Computed values

Crystal, Space group, System, Method, Remark, Result, measured
tetragonal AgCoPd2As2, P-4m2, -, HISS, -, density of states within about 0.2 eV of the Fermi level 0.377 states/eV per atom; spin polarisation near the Fermi level -9.20 %; largest spin moment on one atom 2.538 μB, -
orthorhombic CdSnS3, Pnma, -, HSE06, -, calculated band gap 0.67 eV, -
monoclinic Na2SnZrS4, P2/m, on the lattice of Na2SnZrSe4, r2SCAN, -, mean distance to the nearest neighbour 2.771 Å; mean distance from the S site to its 6 nearest neighbours 2.935 Å, -
tetragonal BeCN2, I-4m2, -2% uniaxial strain along [001], LDA, -, volume 9.0 Å³/atom, -
orthorhombic ordered Mg0.25Cd0.75O, Cmmm, -, HSE06, -, formation energy -1.42 eV/atom, -
trigonal Pd2CuAl3, P-3m1, -, r2SCAN-L, -, volume 13.9 Å³/atom, -
orthorhombic Nb4Mo3Pt, Pmmm, -, HSE06, -, volume 16.5 Å³/atom, -
tetragonal La2AuAl7, P4mm, -, LDA, "doubtful: the average over energy may be far from the value at the Fermi level itself, and can even change the other way", density of states within about 0.2 eV of the Fermi level 0.394 states/eV per atom, -
Ti4CO, P2/m, -, PBEsol+DMFT, -, largest lasting moment of a d shell in the paramagnet 0.141 μB; largest instantaneous moment of a d shell 1.577 μB; mass enhancement of the quasiparticles 1.187, -
monoclinic SnCd3STe3, Pm, -, HSE06, -, calculated band gap 0.00 eV, -
triclinic Ta4Co7Rh, P-1, -, SevenNet-0 (machine-learned potential), -, shear modulus (Hill average) 48.73 GPa; Young's modulus (Hill average) 135.8 GPa; highest zone-centre vibration of the computed cell 217.2 cm⁻¹; energy of mixing from TaRh2 and TaCo2 in the C2/m structure 23.41 meV/atom; Poisson's ratio (Hill average) 0.393; longitudinal speed of sound in a polycrystal 4.592 km/s, -
trigonal SrMgCu2Ga2, P-3m1, -, r2SCAN, -, formation energy -0.33 eV/atom, -
monoclinic Ag2CdSiSSe3, Cm, -, HSE06, -, calculated smallest direct gap 1.620 eV, -
tetragonal ruthenium aluminide (RuAl), P42/mmc, -, TPSS, -, volume 14.1 Å³/atom, RuAl (Pm-3m): volume 13.39 Å³/atom (diffraction)
triclinic AlGaNP, P1, +2.25% uniaxial strain along [100], r2SCAN, without LO-TO splitting, highest zone-center phonon frequency 672 cm-1, -
La4O4TeS, Cmmm, -, r2SCAN, -, mean distance from S to its 22 nearest neighbours 3.796 Å, -
orthorhombic SnCdSe2, Pmmn, -, sX-LDA, -, calculated smallest direct gap 0.902 eV, -
tetragonal KHI2, I4/mcm, +3% biaxial strain in the (001) plane, DD-r2SCANH, -, calculated band gap 5.98 eV, -
orthorhombic SrCuGa2Sn, Imm2, on the lattice of SrAuGa2Sn, r2SCAN, -, "density of states within about 0.2 eV of the Fermi level 0.344 states/eV per atom; Drude plasma energy (mean over directions) 5.245 eV; resistivity times mean free path, ρλ (mean over directions) 15.35 10⁻¹⁶ Ω m²", -
monoclinic ordered Ba0.25Sr0.75AgP0.5As0.5, Cm, -, PET-OMat-S (machine-learned potential), -, volume 25.4 Å³/atom, -
triclinic SnHfSiGeO7, P1, -, PBEsol, -, calculated band gap 2.95 eV, -
tetragonal TiMoCN, P4mm, -, r2SCAN, -, volume 10.0 Å³/atom, -
triclinic ordered Cs0.75Rb0.25AsH, P1, at 1 GPa, MACE-MPA-0+D3(BJ) (machine-learned potential), -, volume 24.5 Å³/atom, -
cubic NiCuTe, F-43m, -3% biaxial strain in the (001) plane, HSE06, "doubtful: the k-mesh, or the interpolation on it, may be too coarse", lowest optical phonon at the zone centre (negative if imaginary) 112.2 cm⁻¹, -